First-principles data

Sr3N2 (tristrontium dinitride) (space group #164) | r²SCAN | enthalpy of formation -0.6 eV/atom [observed: Sr3N2 (phase not stated): formation enthalpy = -382.4 kJ/mol, or -0.7927 eV/atom (298 K)]
zinc-blende ZnS (space group F-43m) | r²SCANh | enthalpy of formation -1.0 eV/atom [observed: formation enthalpy = -205.98 kJ/mol (298 K, more stable of two crystalline forms)]
monoclinic GaAlO3 | r²SCAN | enthalpy of formation -2.7 eV/atom
Hg3Bi4Sb2 (space group #2) | r²SCAN+rVV10 | enthalpy of formation 0.0 eV/atom
MnCoGa (space group P3m1) | r²SCAN | enthalpy of formation -0.2 eV/atom
ScSbTe3 (space group #62) | r²SCAN+D4 | enthalpy of formation -0.8 eV/atom
ScNi4Ag (space group #216) | r²SCAN | enthalpy of formation -0.3 eV/atom
Ni6AlSn (space group #225) | r²SCAN | enthalpy of formation -0.2 eV/atom
Ba2NbO4 (space group #139) | r²SCAN | enthalpy of formation -3.0 eV/atom
C14 Laves phase ScTc2 | r²SCAN | enthalpy of formation -0.3 eV/atom
Sr2TeF2 (space group #139) | r²SCAN+rVV10 | enthalpy of formation -3.4 eV/atom
K2NaYF6 (space group #225) | r²SCAN | enthalpy of formation -3.6 eV/atom
VO2 (vanadium(IV) oxide) (space group #2) | HSE06 | enthalpy of formation -2.6 eV/atom [observed: V2O4 (α, P21/c): formation enthalpy = -341.1 kcal/mol (298 K)]
Tc2Si (space group #139) | r²SCAN | enthalpy of formation -0.4 eV/atom
Sc3Fe8Al (space group R3m) | r²SCAN | enthalpy of formation -0.1 eV/atom
Pd4AuBi (space group #123) | r²SCAN | enthalpy of formation -0.2 eV/atom
pyrophanite (MnTiO3) (space group R-3) | r²SCAN+U | enthalpy of formation -2.8 eV/atom [observed: formation enthalpy = -1359 kJ/mol (298 K, Kubaschewski's thermochemical tables)]
antiperovskite Cr3GaN | GGA-PBEsol | enthalpy of formation -0.4 eV/atom
Li4FeSbO6 (space group #5) | r²SCAN+U | enthalpy of formation -2.1 eV/atom
KAg4F5 (space group I4/m) | r²SCAN+rVV10 | enthalpy of formation -1.5 eV/atom
Ra2CuSeO6 (space group #139) | HSE06 | enthalpy of formation -1.5 eV/atom
Ag3V4O12 (space group #5) | r²SCAN+U | enthalpy of formation -1.8 eV/atom
CaIrO3-type aluminium oxide (space group #63) | r²SCAN | enthalpy of formation -3.0 eV/atom [observed: Al2O3 (α, R-3c): formation enthalpy = -1675.7 kJ/mol]
Ba3Ni7B2 (space group #166) | r²SCAN | enthalpy of formation 0.0 eV/atom